compound, symmetry, system, experimental value, functional, remark, result
Heusler TiRu2Ga, Fm-3m, -, -, rSCAN, -, volume 13.9 Å³/atom
Sr2AlNbO6, P4/mmm, P4/mmm order with 67% unlike pairs, -, GAM, -, theoretical band gap 2.18 eV
hcp magnesium, P6₃/mmc, "(0001)-plane biaxial strain: +3%, cell clamped out of plane", "unstrained Mg (hcp, P63/mmc): highest zone-centre phonon 7.23 THz (290 K, Γ3+ mode, from force-constant fit to measured phonon data)", GGA-PBEsol, without LO-TO splitting, top optical phonon 240 cm-1
CoAu₂Nb, P4/mmm, using the NbIr₂Co cell parameters, -, GGA-PBEsol, -, mean distance to the nearest neighbour 2.679 Å; mean distance from the Au site to its 12 nearest neighbours 2.686 Å
Nb₈TaZr₃, R3m, ε_biax = +1% in the (101̄0) plane, -, r²SCAN+D3(BJ), -, volume 19.5 Å³/atom
ZrIrAl, P-62m, -, -, PET-MAD-S 1.6 (machine-learned potential), without LO-TO splitting, top optical phonon 349 cm-1
BaMn2PSb, I4mm, -, -, MACE-MPA-0 (machine-learned potential), without LO-TO splitting, top optical phonon 297 cm-1
AlFe₄, I4/m, -, -, WC, doubtful: it includes the strain energy of another functional's geometry, energy of formation -0.10 eV/atom
TiSeHBr, R3m, -, -, GW (G0W0 from HSE06), -, theoretical band gap 2.17 eV
TaGe2, I4/mmm, -, TaGe2 (P6222): volume 15.79 Å³/atom (diffraction), HSE, -, volume 16.0 Å³/atom
InCuCo₄, F4̄3m, -, -, PBEsol+SOC, -, net moment 1.01 μB/atom
Al₅Co₂Ru₃, R3̄m, under 12 GPa pressure, -, r²SCAN, -, density of states within about 0.2 eV of the Fermi level 0.522 states/eV per atom
AlGa₂BN₄, P6̄m2, -, -, SevenNet-0 (machine-learned potential), doubtful: it relaxed to a cell whose proportions differ from the given one's by over 8%, volume 9.8 Å³/atom
Cd2Zn4Se3Te3, P3m1, -, -, PET-OMat-S (machine-learned potential), -, bulk modulus 44 GPa
Cu₂LaAsP, Cmcm, -, -, PET-OMat-S (machine-learned potential), -, volume 18.0 Å³/atom
ordered InAs₀.₅P₀.₅, Imm2, -, -, GGA-PBEsol, -, volume 21.4 Å³/atom